Calculated properties

Formula; Space group; Case; measured; Method; Remark; Result
Ti3Zn2Ga intermetallic; P4/mmm, no. 123; (001) in-plane biaxial strain of +0.75%; -; DFT-r2SCAN; without LO-TO splitting; highest-frequency Γ mode without LO–TO splitting 258 cm⁻¹
silica; Ibam, no. 72; P = 6 GPa; SiO2 (P42/mnm) at ambient pressure: optical gap 8.75 eV (single crystal, 290 K, optical absorption threshold); HSE06+D3(BJ); -; calculated lowest direct bandgap 7.576 eV
cinnabar-type cadmium telluride; -; uniaxial [1-100] strain of -0.5%; unstrained CdTe (F-43m): highest zone-centre phonon 141 cm⁻¹ (Raman scattering); DFT-HSE06; without LO-TO splitting; highest-frequency Γ mode without LO–TO splitting 161 cm⁻¹
SrNi2Si2N; I4/mmm, no. 139; uniaxial [100] strain of +1%; -; MACE-MPA-0 (machine-learned potential); -; volume per atom 15 Å3/atom